{"compound": "Mg4SnSiO8", "space_group": "F-43m", "system": "-2.4% biaxial strain in the (001) plane", "method": "DFT (PBEsol)", "volume [Å³ per atom]": 10.2}
{"compound": "ZnGeN2", "space_group": "R3m", "method": "r2SCAN meta-GGA", "volume [Å³ per atom]": 11.5, "measured": "ZnGeN2 (Pna21): volume = 11.40 Å³/atom (diffraction)"}
{"compound": "monoclinic CsKVF5", "space_group": "C2/m, No. 12", "method": "PBE+U", "volume [Å³ per atom]": 18.2}
{"compound": "rhombohedral CoAuC4", "space_group": "R-3m, No. 166", "method": "DFT (PBEsol)", "volume [Å³ per atom]": 9.4}
{"compound": "tetragonal HfCrFe2", "space_group": "P4/mmm, No. 123", "system": "-1.2% uniaxial strain along [001]", "method": "DFT (PBEsol)", "volume [Å³ per atom]": 12.6}
{"compound": "SnTe", "space_group": "Pnma", "method": "rev-vdW-DF2", "volume [Å³ per atom]": 32.1, "measured": "SnTe (Fm-3m): volume = 31.45 Å³/atom (diffraction)"}
{"compound": "tetragonal ordered CdS0.5Se0.5", "space_group": "P4/mmm, No. 123", "method": "revPBE", "volume [Å³ per atom]": 23.0}
{"compound": "As3Se2S", "space_group": "P-3m1", "system": "at 15 GPa", "method": "DFT-LDA", "volume [Å³ per atom]": 17.5}
{"compound": "monoclinic PdNi3", "space_group": "C2/m, No. 12", "system": "+1.6% uniaxial strain along [001]", "method": "MEAM (force field)", "volume [Å³ per atom]": 12.1}
{"compound": "NiAg", "space_group": "P-6m2", "method": "EAM (force field)", "volume [Å³ per atom]": 14.5}
{"compound": "D019 Zr3Al", "method": "r2SCAN meta-GGA", "volume [Å³ per atom]": 21.1, "measured": "Zr3Al (Pm-3m): volume = 21.18 Å³/atom (diffraction)"}
{"compound": "rhombohedral Pd4Ni3", "space_group": "R-3m, No. 166", "system": "+2% biaxial strain in the (0001) plane", "method": "DFT (PBEsol)", "volume [Å³ per atom]": 13.3}
{"compound": "CuO", "space_group": "P42/mmc", "method": "DFT-LDA", "volume [Å³ per atom]": 10.4, "measured": "CuO (C2/c): volume = 10.13 Å³/atom (diffraction)"}
{"compound": "tetragonal ordered Sn0.5Ge0.5", "space_group": "I-4m2, No. 119", "method": "DFT (PBEsol)", "volume [Å³ per atom]": 22.5}
{"compound": "Ca3PCl3 perovskite", "method": "DFT (PBE)", "volume [Å³ per atom]": 26.6, "measured": "volume = 26.22 Å³/atom (diffraction)"}
{"compound": "rock-salt CaTe", "space_group": "Fm-3m, No. 225", "method": "DFT (PBEsol)", "volume [Å³ per atom]": 31.3, "measured": "volume = 31.93 Å³/atom (diffraction)"}
{"compound": "cubic NiTi2", "space_group": "Fm-3m, No. 225", "method": "PET-OMat-S (machine-learned potential)", "volume [Å³ per atom]": 16.6, "measured": "NiTi2 (Fd-3m): volume = 15.11 Å³/atom (diffraction)"}
{"compound": "orthorhombic ordered SnS1.5Se0.5", "space_group": "Imm2, No. 44", "system": "+1.5% biaxial strain in the (001) plane", "method": "PBE+D3(BJ)", "volume [Å³ per atom]": 24.7}
{"compound": "Fe4MnC2As", "space_group": "I4/mcm", "method": "DFT (PBE)", "volume [Å³ per atom]": 9.9}
{"compound": "orthorhombic CdSTe4", "space_group": "Pmn21, No. 31", "method": "SevenNet-0 (machine-learned potential)", "remark": "doubtful: it relaxed to a cell whose proportions differ from the given one's by over 8%", "volume [Å³ per atom]": 34.0}
{"compound": "orthorhombic Mg4CaO5", "space_group": "Immm, No. 71", "method": "PBE+D3", "volume [Å³ per atom]": 10.3}
{"compound": "tetragonal Fe4Co5Ni", "space_group": "P4/mmm, No. 123", "system": "+1.5% uniaxial strain along [100]", "method": "r2SCAN meta-GGA", "volume [Å³ per atom]": 11.3}
{"compound": "fluorite CaF2", "method": "PBEsol+D3(BJ)", "volume [Å³ per atom]": 13.0, "measured": "volume = 13.58 Å³/atom (diffraction)"}
{"compound": "orthorhombic ordered SrZr0.5Ti0.5O3", "space_group": "Pmm2, No. 25", "method": "rigid-ion Morse (force field)", "remark": "doubtful", "volume [Å³ per atom]": 13.3}